According to LDA, Cs2SnI6 (Fm-3m) (remark: without LO-TO splitting) has a highest Γ-point phonon frequency of 165 cm⁻¹.
At the PBEsol level, gallium bismuthide (F-43m) (fixed GaSb cell) shows a polycrystalline longitudinal sound velocity of 3.449 km/s, a transverse wave speed c_T in a polycrystalline solid of 1.646 km/s and a θ_D from the mean sound velocity of 180.4 K.
At the r²SCAN level, ZrTaSi4 (Pmma) shows a density of states within about 0.4 eV of the Fermi energy of 0.358 states/eV per atom.
At the PET-MAD-S 1.6 (machine-learned potential) level, AuSbAsBr (R3m) shows a heat of formation of 0.0 eV per atom.
At the PBEsol level, Sr2HfTiO6 (Pmm2) (ε = +2% along [010], all other strain components zero) shows a mean NN distance of 2.096 Å, a shortest bond length from O to its first coordination sphere of 1.838 Å and a maximum first-shell bond length around oxygen of 2.103 Å.
At the r²SCAN level, a 2D form of ZrSnS4 (+2.4% in-plane uniaxial strain perpendicular to the shortest lattice vector) shows an ionisation energy of 6.9 eV.
According to r²SCAN, Fe4Pt3Pd (Cmmm) has a computed energy gap of 0.0 eV.
At the PBEsol level, InGa3O6 (R3) shows a computed energy gap of 2.1 eV. Experiment gives (In0.25Ga0.75)2O3 (alloy) a band gap of 4.55 eV (PLD film).
According to LAK, CoAg2Al2 (R-3m) (alternating spin-up and spin-down (11-20) planes) has a density of states within about 0.4 eV of the Fermi energy of 0.362 states/eV per atom and a largest local magnetic moment (spin contribution) of 1.284 μ_B.
At the r²SCAN level, TiRuO3 (R3c) (-3% (0001) biaxial strain) shows a V/N of 10 Å^3/atom.
At the MACE-MPA-0 (machine-learned potential) level, Ba2TiPbO6 (Amm2) (under +2.25% shear between [001] and [010]) shows a strain energy per atom of 0.821 meV atom⁻¹ and a shearing stress of 0.765 GPa.
According to PBE+U, Li2MnTa2O7 (Cmcm) has a total magnetic moment per atom of 0.0 μ_B/atom.
At the PBE+U level, Mn3FeP4O16 (Pm) shows a length of lattice vector a of 4.899 Å, a b of 6.004 Å, a lattice parameter c of 9.871 Å and a lattice angle β of the conventional cell of 90.30 deg.
According to LDA, Hf2S2SeTe (P3m1) has a density of states within about 0.2 eV of the Fermi energy of 0.226 states/eV per atom.
At the RPBE+D3 level, Cd5S3Se2 (Cm) shows an electron effective mass of 0.11 m_0.
According to PBEsol, Pb3ZrTi2O9 (Pm) (+0.75% (001) biaxial strain) has a strain energy per atom of 0.770 meV atom⁻¹ and a mean in-plane stress σ_∥ (positive = tensile) of 1.474 GPa.
According to MS2, a sheet of NbO2 (+1% biaxial strain in its plane) has an E_vac − E_F of 7.0 eV.
According to PBE, Co4GaGe3 (Pmc2_1) (4.5 GPa) has a V/N of 13 Å^3/atom.
According to r²SCAN, Al5P2As3 (Imm2) has a density of 3.201 g cm⁻³, a mean NN distance of 2.402 Å, a length of lattice vector a of 3.956 Å, a b of 19.79 Å, a lattice parameter c of 5.589 Å and a ⟨d⟩ from the Al site to its 4 NNs of 2.422 Å.
At the PBEsol level, Hg2SSe (P3m1) (+1% uniaxial strain along [0001]) shows a length of lattice vector a of 4.238 Å, a lattice parameter c of 7.032 Å, a density of 7.775 g cm⁻³, a mean NN distance of 2.581 Å, a shortest bond length from Se to its first coordination sphere of 2.643 Å and a maximum first-shell bond length around selenium of 2.674 Å.
According to r²SCAN, Cr3Ge (Cmmm) has a density of states within about 0.2 eV of the Fermi energy of 0.781 states/eV per atom and an average Fermi velocity of 3.415 10⁵ m/s.
At the GFN1-xTB (tight binding) level, Mo2S3Se (P-3m1) (+3% (0001) biaxial strain) (remark: doubtful: it relaxed to a cell whose proportions differ from the given one's by over 8%) shows a V/N of 19 Å^3/atom.
At the PET-MAD-S 1.6 (machine-learned potential) level, HgZnSe2 (P3m1) shows a compression modulus of 52 GPa.
At the PET-OMAD-S (machine-learned potential) level, AuCdSn2 (P-6m2) (P-6m2 order with 25% unlike pairs) shows a V/N of 24 Å^3/atom.
According to PBEsol, monoclinic lithium metaborate (ε_[001] = -2.25%, uniaxial) (remark: doubtful) has a m_h* (harmonic average over directions) of 2.133 m_0.
At the LDA level, bcc chromium shows a density of states within about 0.2 eV of the Fermi energy of 0.686 states/eV per atom, an average Fermi velocity of 5.575 10⁵ m/s, a Hill shear modulus of 125.0 GPa, an aggregate Young's modulus Y (VRH) of 330.0 GPa, an elastic stiffness constant C11 of 575.4 GPa and an elastic stiffness constant C12 of 170.2 GPa. As measured, it has a shear modulus of 115.3 GPa (bcc), a Young's modulus of 280 GPa (bulk), a C11 of 339.8 GPa (bcc, 298 K) and a C12 of 67.8 GPa (bcc, single crystal, 298 K).
At the PBE level, SrHg (Pm-3m) (remark: without LO-TO splitting) shows a highest Γ-point phonon frequency of 82 cm⁻¹.
According to PBE, BaCaSb4 (Pm) (-0.8% (001) biaxial strain) has a maximum first-shell bond length around calcium of 3.587 Å and a strain perpendicular to the (001) plane of 0.808 %.
At the PBEsol level, MoWS4 (P-6m2) shows a computed minimum direct band gap of 1.552 eV. Experiment gives MoWS4 (alloy, P63/mmc) a smallest direct gap of 1.92 eV (80 K, reflectance).
At the r²SCAN level, bismuth ferrite (Pm-3m) (remark: doubtful: it includes the strain energy of another functional's geometry) shows a ΔE relative to R3c of 163.8 meV atom⁻¹.
According to PBE, w-BN (P63mc) (+3% biaxial strain in the (0001) plane, other dimensions held) has a min. optical phonon freq. at Γ (imag. as negative) of 467.2 cm⁻¹ and a relative permittivity ε_r (electronic contribution, averaged over directions) of 4.679. As measured, unstrained BN (zincblende, F-43m) has an electronic permittivity of 4.46 (300 K).
According to PBE, Na2ReMoO6 (R-3) has a density of states within about 0.2 eV of the Fermi energy of 0.276 states/eV per atom.